First-principles data

compound, space group, case, experimental value, method, remark, largest on-site spin moment [μ_B]
α-Li₃N, -, "neutral N vacancy (V_N), 32-atom supercell", -, r2SCAN meta-GGA, -, 0.041
In2GaAlO6, R3, "Cd substituting for In (site 2 of 2), 1 in 8", -, PBE+D3, -, 0.123
MgCr2Se4, Fd-3m, -, -, DFT (PBEsol), -, 2.829
Ge₂Sn₆PO₁₅, "Pmm2, No. 25", -, -, DFT-LDA, -, 0.281
TiO₂ (anatase), -, "N-for-O substitution (N_O), 5% N-doped, under +2.4% (001) epitaxial strain", -, DFT (PBE), doubtful, 0.543
AlF₃, "Pm3̄m, No. 221", "neutral native F interstitial (Fᵢ), 32-atom supercell", -, DFT (PBEsol), -, 0.703
ordered AlTa₀.₅Nb₀.₅O₄, "Pnc2, No. 30", "neutral Al vacancy (V_Al) (site 2 of 2), 48-atom supercell", -, r2SCAN meta-GGA, -, 0.693
BiAsFeAlO6, R3, -, -, DFT (PBE), -, 3.986
CrOCl, "Pmmn, No. 59", -, -, r2SCAN meta-GGA, -, 2.912
hexagonal VBaSe₃, -, -, -, HSE06 hybrid DFT, -, 1.891
CdTe, -, "Sb-for-Cd substitution (Sb_Cd), sublattice concentration 1/16", -, DFT (PBE), -, 0.337
Mn₂BaAs₂, "I4/mmm, No. 139", -, "ordered moment 3.88 μB (for Mn, at 10 K, by neutron diffraction, on a powder)", DFT (PBE), -, 3.688
FeGaO₃, "R32, No. 155", -, "FeGaO3 (Pc2_1n, Pna21): ordered moment 4.5 μB (for Fe, Fe2 site)", PBEsol+U, not the ground state, 4.242
Zn₄Mg₁₂Te₁₅I, "R3m, No. 160", -, -, revTPSS, doubtful, 0.001
AlGaInP₃, "Cm, No. 8", "neutral In on the P site (In_P) (next to 2 Al, 1 Ga and 1 In), (100) biaxial strain ε = +1.6% (indexed on the ordered crystal's axes), 36 atoms per cell", -, r2SCAN meta-GGA, -, 0.335
VHf2NbO8, I-4, -, -, PBE0+D3(BJ)-ATM, -, 1.520
NbNiO₄, "P2/c, No. 13", -, -, r2SCAN+rVV10, -, 0.885
CrSi, "P6₃/mmc, No. 194", "(112̄0) surface plane, 8.3 Å thick film", -, DFT-LDA, -, 2.233
GdRbS₂, "R3̄m, No. 166", "(112̄0) surface plane, 8.1 Å thick film", -, DFT (PBEsol), -, 6.786
L12 Cu₃Fe, -, -, -, DFT (PBE), not the ground state, 2.549
chalcopyrite BeSiN₂, "I4̄2d, No. 122", "neutral native N interstitial (Nᵢ), 32-atom supercell", -, r2SCAN meta-GGA, doubtful, 0.519
Ga₅BAs₆, "P3m1, No. 156", "neutral interstitial Li atom (Liᵢ), 48-atom supercell", -, DFT (PBEsol), -, 0.041
CrCl3, C2/m, "sheet, 1 layer", -, DFT-LDA, -, 2.717
O'3-NaNiO2, C2/m, -, "ordered moment 1 μB (monoclinic Jahn-Teller distorted layered structure, powder, for Ni, neutron diffraction)", HSE03, -, 0.874
CrOBr, "Pmmn, No. 59", -, -, rev-vdW-DF2, -, 2.839
ordered Na₀.₅Li₀.₅CrF₄, "Immm, No. 71", -, -, WC, -, 2.759
BN, P-6m2, "C substituting for N (site 1 of 2), 1 in 18", -, DFT-LDA, -, 0.491
Ni2HfTiO6, R3, -, -, BLYP, -, 1.546
V₂CoO₆, "C2/m, No. 12", -, "ordered moment 4.77 μB (for Co, 4 K, neutron powder diffraction)", PBEsol+U, -, 2.628
NiZnRb₂Cl₆, "P3̄, No. 147", -, -, SCAN, -, 1.602
MnO₂, "P4₂nm, No. 102", "N-for-O substitution (N_O), sublattice concentration 1/24", -, DFT (PBE), -, 2.518
CrBr3, R-3, "sheet, 1 layer", -, LDA (VWN), -, 2.810